DFT results

Calculations on YbCr2Si2 (I4/mmm, #139) with r²SCAN (remark: metallic, and in good metals electrons carry most of the heat) yield a B/G of 1.38, a longitudinal speed of sound of 5.14 km/s, a transverse elastic wave velocity vt of 3.12 km/s, a mean acoustic wave velocity of 3.44 km/s, a Debye temperature θD of 399 K and an amorphous limit of the lattice thermal conductivity of 0.96 W/m·K.
With r²SCAN, we obtain for copper zinc tin sulfide (I-42m, #121) a B/G of 2.43, a longitudinal speed of sound of 5.10 km/s, a transverse elastic wave velocity vt of 2.63 km/s, a mean acoustic wave velocity of 2.95 km/s, a Debye temperature θD of 324 K and an amorphous limit of the lattice thermal conductivity of 0.79 W/m·K. In the lab, Cu2ZnSnS4 (I-4) shows a Debye temperature of 302 K (single crystal, calorimetric, heat capacity below 7 K).
Calculations on Ca2IrPdAl4 (Amm2, #38) with r²SCAN (remark: metallic, and in good metals electrons carry most of the heat) yield a B/G of 1.50, a longitudinal speed of sound of 4.79 km/s, a transverse elastic wave velocity vt of 2.85 km/s, a mean acoustic wave velocity of 3.15 km/s, a Debye temperature θD of 346 K and an amorphous limit of the lattice thermal conductivity of 0.79 W/m·K.
Calculations on CaY3Mg4 (P4/mmm, #123) with r²SCAN (remark: metallic, and in good metals electrons carry most of the heat) yield a B/G of 1.53, a longitudinal speed of sound of 5.02 km/s, a transverse elastic wave velocity vt of 2.97 km/s, a mean acoustic wave velocity of 3.29 km/s, a Debye temperature θD of 320 K and an amorphous limit of the lattice thermal conductivity of 0.65 W/m·K.
With r²SCAN, we obtain for Fe8RhS8 (Fmmm, #69) a B/G of 2.21, a longitudinal speed of sound of 5.18 km/s, a transverse elastic wave velocity vt of 2.75 km/s, a mean acoustic wave velocity of 3.07 km/s, a Debye temperature θD of 359 K and an amorphous limit of the lattice thermal conductivity of 0.92 W/m·K.
Calculations on C26H32N2NiO2S4 (P-1, #2) with r²SCAN+rVV10 yield a B/G of 2.61, a longitudinal speed of sound of 3.49 km/s, a transverse elastic wave velocity vt of 1.76 km/s, a mean acoustic wave velocity of 1.97 km/s, a Debye temperature θD of 276 K and an amorphous limit of the lattice thermal conductivity of 0.87 W/m·K.
Calculations on ScZrSb2 (R-3m) with r²SCAN+rVV10 (remark: metallic, and in good metals electrons carry most of the heat) yield a B/G of 1.91, a longitudinal speed of sound of 4.78 km/s, a transverse elastic wave velocity vt of 2.65 km/s, a mean acoustic wave velocity of 2.95 km/s, a Debye temperature θD of 302 K and an amorphous limit of the lattice thermal conductivity of 0.66 W/m·K.
Calculations on La6As3P2Te (C2/m, #12) with r²SCAN+rVV10 (remark: metallic, and in good metals electrons carry most of the heat) yield a B/G of 1.67, a longitudinal speed of sound of 4.72 km/s, a transverse elastic wave velocity vt of 2.72 km/s, a mean acoustic wave velocity of 3.02 km/s, a Debye temperature θD of 291 K and an amorphous limit of the lattice thermal conductivity of 0.59 W/m·K.
Calculations on Mn2O2Se (I4/mmm) with r²SCAN (remark: metallic, and in good metals electrons carry most of the heat) yield a B/G of 2.27, a longitudinal speed of sound of 5.76 km/s, a transverse elastic wave velocity vt of 3.04 km/s, a mean acoustic wave velocity of 3.40 km/s, a Debye temperature θD of 425 K and an amorphous limit of the lattice thermal conductivity of 1.2 W/m·K.
With r²SCAN, we obtain for La4Sn2P (C2/m, #12) (remark: metallic, and in good metals electrons carry most of the heat) a B/G of 1.77, a longitudinal speed of sound of 3.83 km/s, a transverse elastic wave velocity vt of 2.18 km/s, a mean acoustic wave velocity of 2.42 km/s, a Debye temperature θD of 227 K and an amorphous limit of the lattice thermal conductivity of 0.45 W/m·K.
Calculations on Sc2PtSn2 (C2/m, #12) with r²SCAN (remark: metallic, and in good metals electrons carry most of the heat) yield a B/G of 2.58, a longitudinal speed of sound of 4.26 km/s, a transverse elastic wave velocity vt of 2.15 km/s, a mean acoustic wave velocity of 2.41 km/s, a Debye temperature θD of 258 K and an amorphous limit of the lattice thermal conductivity of 0.61 W/m·K.
With r²SCAN, we obtain for Ca2Mg3Au2Al (Cm) (remark: metallic, and in good metals electrons carry most of the heat) a B/G of 2.27, a longitudinal speed of sound of 3.94 km/s, a transverse elastic wave velocity vt of 2.07 km/s, a mean acoustic wave velocity of 2.32 km/s, a Debye temperature θD of 243 K and an amorphous limit of the lattice thermal conductivity of 0.56 W/m·K.